First-principles data

TeO3 (C2/m) | HSE06+D3 | theoretical smallest direct gap: 4.423 eV | hole mass (harmonic mean over directions): 2.824 m_e
InSiTe3 (P-31m), freestanding sheet, 1 layer thick | HSE06+D3 | theoretical smallest direct gap: 1.538 eV | hole mass (harmonic mean over directions): 0.326 m_e
Y2Cu2O5 (C2/m), (010) surface, 3.9 Å film | HISS | theoretical smallest direct gap: 0.571 eV
CsBeF3 (P212121) | HSE06 hybrid DFT | theoretical smallest direct gap: 9.005 eV
(010) ScBi3O6 surface (P2_1/c), 12.3 Å thick | HSE06 hybrid DFT (remark: doubtful: the cell may not be fully relaxed) | theoretical smallest direct gap: 3.477 eV
(010) LaTl5Te4 surface (C2/m), 6.9 Å thick | HSE06 hybrid DFT | theoretical smallest direct gap: 1.176 eV
(111) cesium hexachlorozirconate surface (Fm-3m), 12.0 Å thick | HSE06 hybrid DFT | theoretical smallest direct gap: 5.189 eV; vs experiment: Cs2ZrCl6 (Fm-3m): optical gap = 4.77 eV (nanostructure, UV-visible absorption onset)
(001) CsAuTeSe2 surface (C2/c), 10.9 Å thick | PBEsol+D3 | theoretical smallest direct gap: 1.488 eV